First-principles data

| compound | symmetry | system | method | result | experiment |
|---|---|---|---|---|---|
| Ga2 Li1 Na1 Se4 | C222$_1$ | - | DFT-PBEsol | directionally averaged hole effective mass (harmonic mean) 0.589 m₀ | - |
| In2 N3 Y1 | C2/c | -3% biaxial strain parallel to (001) | DFT (r2SCAN) | electron band mass 0.17 m₀ | - |
| Al5 Ni2 | I4/mmm | +2.4% strain along [110], no Poisson relaxation | r2SCAN+rVV10 | DOS near E$_F$ (about ±0.2 eV) 0.302 states/eV per atom | - |
| 1T-HfSe$_2$ | P$\bar{3}$m1 | +3% biaxial strain parallel to (0001) | hybrid DFT (HSE06) | calculated smallest direct gap 1.915 eV | unstrained HfSe2 (1T, P-3m1): smallest direct gap = 2.02 eV (reflectivity) |
| Ruddlesden-Popper Sr2ZrO4 | I4/mmm | - | BLYP | volume 16.3 A^3/atom | - |
| O2 Si1 | Pna2$_1$ | - | DFT-PBEsol | minimum optical phonon frequency ω$_{min}$ at the Γ point (imaginary modes negative) 95.13 cm⁻¹ | - |
| H12CuSnN2O6 | P-1 | -1.5% biaxial strain in the (100) plane | PBEsol+D3(BJ) | net spin moment 0.05 μB per atom | - |
| O6 Pb2 Ti1 Zr1 | Pmm2 | -1.5% biaxial strain parallel to (100) | DFT-PBE | volume 13.7 A^3/atom | - |